{"formula": "cubic Ag", "sg": "Fm-3m, cubic", "xc": "DFT (PBE)", "bulk modulus [GPa]": 92, "observed": "bulk modulus = 100 GPa (approximate value)"}
{"formula": "rock salt RbI", "xc": "DFT (PBEsol)", "G_H [GPa]": 5.26, "Young's modulus E in the Hill approximation [GPa]": 13.62, "c11 [GPa]": 27.31, "c12 [GPa]": 2.91, "c44 [GPa]": 2.75, "highest Γ-point phonon frequency of the simulation cell [cm-1]": 77.12, "observed": "shear modulus = 5 GPa, Young's modulus = 13.04 GPa (NaCl structure, polycrystal, 298 K, Voigt-Reuss-Hill average of single-crystal constants, from single-crystal elastic constants), C11 = 25.56 GPa (cubic, single crystal, 300 K), C12 = 3.6 GPa, C44 = 2.79 GPa (cubic, single crystal, 260 K)"}
{"formula": "ZB InP", "case": "under biaxial strain of +0.75% in the (001) plane", "xc": "GLLB-SC", "hole effective mass (harmonic mean over directions) [mₑ]": 0.173, "observed": "unstrained InP (F-43m): hole mass = 0.64 m_e (density-of-states)"}
{"formula": "tetragonal TaHfWC₃", "sg": "I4mm, tetragonal", "xc": "DFT (r2SCAN)", "cell volume per atom [Å^3/atom]": 11.2}
{"formula": "IrAl3", "sg": "P63/mmc", "xc": "DFT (PBE)", "near-Fermi-level density of states (DOS, window half-width ≈ 0.2 eV) [states/eV per atom]": 0.240}
{"formula": "rhombohedral KYS₂", "sg": "R-3m, rhombohedral", "xc": "WC", "calculated energy gap [eV]": 2.14, "observed": "KYS2 (R-3m): optical gap = 4.01 eV (at room temperature, from photoluminescence excitation spectra, on an Eu-doped single crystal)"}
{"formula": "α-Ta₂C", "xc": "DFT-LDA", "frequency of the lowest Γ-point optical mode (negative values denote imaginary frequencies) [cm-1]": 130.8}
{"formula": "hexagonal SrSi₂", "sg": "P6/mmm, hexagonal", "case": "at the lattice parameters of SrGa₂", "xc": "DFT (PBEsol)", "basal-plane ρλ [10⁻¹⁶ Ω m²]": 9.053, "ρ_0 × λ (∥ c) [10⁻¹⁶ Ω m²]": 32.25}